First-principles data

When half-Heusler BiPtLu is calculated with vdW-DF2, the sound velocity, longitudinal is 3.08 km s⁻¹, the transverse acoustic velocity is 1.54 km s⁻¹ and the Debye characteristic temperature is 171 K. Experiment gives BiPtLu (F-43m) a Debye temperature of 190 K (cubic half-Heusler, calorimetric, specific heat).
When In2Li2SiS6 in Cc, no. 9 is calculated with HSEsol, the calculated bandgap energy is 3.23 eV. In the lab, it shows a band gap of 3.61 eV.
When barium nickel tantalate in P-3m1, no. 164 is calculated with B3LYP, the static dielectric constant κ is 31.1. Experiment gives Ba3NiTa2O9 (P-3m1) a static permittivity of 23 (polycrystal, microwave permittivity).
When TmPt2 in Fd-3m is calculated with MS2, the formation energy per atom is -1.12 eV atom⁻¹.
When YCsTe3O8 in R-3, no. 148 (at the r2SCAN geometry) is calculated with G0W0@HSE06, the calculated bandgap energy is 5.69 eV.
When CdI2-type VCl2 in P-3m1 is calculated with revTPSS (remark: it relaxed far from the starting structure), the formation energy per atom is -1.27 eV atom⁻¹. Experimentally, it has a formation enthalpy of -443 kJ/mol, or -1.53 eV/atom (hexagonal).
When thallium vanadium sulfide in I-43m, no. 217 is calculated with r2SCAN, the unit-cell edge length a is 7.597 Å. Experiment gives Tl3VS4 (I-43m) a = 7.497 Å (cubic).
We ran vdW-DF2 on titanium(IV) bromide in Pa-3, no. 205 and found that its formation energy per atom is -1.29 eV atom⁻¹. Experimentally, TiBr4 (Pa-3) has a formation enthalpy of -616.5 kJ/mol (powder, 298.15 K, calorimetry of the direct reaction of titanium with bromine).
When boron subphosphide in R-3m, no. 166 (at the r2SCAN geometry) is calculated with QSGW, the calculated direct band gap is 3.99 eV.
When MoSi2-type Al2Os is calculated with MS2, the formation energy per atom is -0.54 eV atom⁻¹.
When rock-salt BaTe in Fm-3m is calculated with r²SCAN, corrected for spin-orbit coupling, the calculated bandgap energy is 1.74 eV.
We ran BLYP on Fe3Si in Fm-3m and found that its V/N is 11.5 A^3/atom. Experiment gives it a volume of 11.34 Å³/atom (diffraction).
When kesterite copper zinc tin sulphide is calculated with PBE+D3, the unit-cell edge length a is 5.393 Å and the c-axis lattice parameter is 10.790 Å. As measured, it has a = 5.43, c = 10.845 Å (kesterite, 300 K).
We ran PBEsol on strontianite (strontium carbonate) and found that its V/N is 12.7 A^3/atom. Experiment gives SrCO3 (Pnma) a volume of 12.84 Å³/atom (diffraction).
We ran r²SCAN, corrected for spin-orbit coupling on C15 Pt2Pr and found that its formation energy per atom is -1.08 eV atom⁻¹.
When Au in Fm-3m is calculated with r²SCAN+D4, the V/N is 17.3 A^3/atom. When it is measured, the volume is 16.96 Å³/atom (diffraction).
We ran r²SCAN+D4 on perovskite potassium trifluorocobaltate(II) in Pm-3m, no. 221 (remark: in its own antiferromagnetic order) and found that its magnetization M is 0.00 Bohr magnetons per atom.
We ran AM05 on rock-salt chromium(III) nitride (remark: without LO-TO splitting) and found that its ω_max(Γ) is 366 cm⁻¹. In experiments on CrN (Fm-3m), the highest zone-centre phonon is 403 cm⁻¹ (film, 300 K, far-infrared ellipsometry).
We ran rev-vdW-DF2 on ZnTe in F-43m and found that its bulk modulus K is 46 GPa. Measurements on ZnTe (F-43m) find a bulk modulus of 51 GPa (cubic ZnS type, mean cation polyhedral modulus, equals crystal's by symmetry).
We ran r2SCAN on NaTl-type lithium aluminide and found that its unit-cell edge length a is 6.344 Å. Experimentally, it has a = 6.38 Å (δ, precipitate in Al-Li alloys).
When HfAg in P4/nmm is calculated with PET-OMat (a learned potential that was trained on PBE), at its own relaxed structure and not DFT's, the formation energy per atom is -0.14 eV atom⁻¹.
When CdSb-type zinc monoarsenide is calculated with vdW-DF3-opt2, the V/N is 19.6 A^3/atom. Measurements on ZnAs (Pbca) find a volume of 19.49 Å³/atom (300 K, diffraction).
We ran SCAN on hexagonal pentatitanium trisilicide and found that its spin magnetic moment μ_S on the titanium atom is 0.00 μB.
When SnGa4Se7 in Pc, no. 7 is calculated with B3LYP, the V/N is 29.4 A^3/atom. Experimentally, it has a volume of 26.25 Å³/atom (293 K, diffraction).
When cobalt triantimonide in Im-3, no. 204 is calculated with PBE0, the V/N is 22.8 A^3/atom. Experiment gives CoSb3 (Im-3) a volume of 23.69 Å³/atom (diffraction).
We ran B3LYP on ZrCa3Si2O9 in P2_1/c, no. 14 and found that its static dielectric constant κ is 11.7. Experiment gives it a static permittivity of 10.6 (cuspidine, ceramic, microwave frequency).
We ran HSEsol on inverse spinel magnesium thioindate in Imma, no. 74 and found that its formation energy per atom is -0.98 eV atom⁻¹.
We ran revPBE+D3 on geversite (platinum diantimonide) and found that its bulk modulus K is 124 GPa.
When hexagonal close-packed thulium is calculated with vdW-DF-cx, the elastic tensor component C33 is 97.7 GPa, the elastic tensor component C44 is 31.4 GPa and the elastic tensor component C66 is 32.1 GPa. In the lab, it shows a C33 of 81.5 GPa (ultrasonic velocities at room temperature) and a C44 of 28.2 GPa (ultrasonic velocities at room temperature).
We ran HSE06+D3 on ZnTmCsTe3 in Cmcm, no. 63 (remark: 4f levels left out) and found that its calculated bandgap energy is 1.96 eV.
We ran B3LYP on FePb4Sb6S14 in P2_1/c, no. 14 (remark: it relaxed far from the starting structure) and found that its bulk modulus K is 13 GPa.
When AgNbO3 in Pbcm is calculated with optB86b-vdW, the formation energy per atom is -2.00 eV atom⁻¹.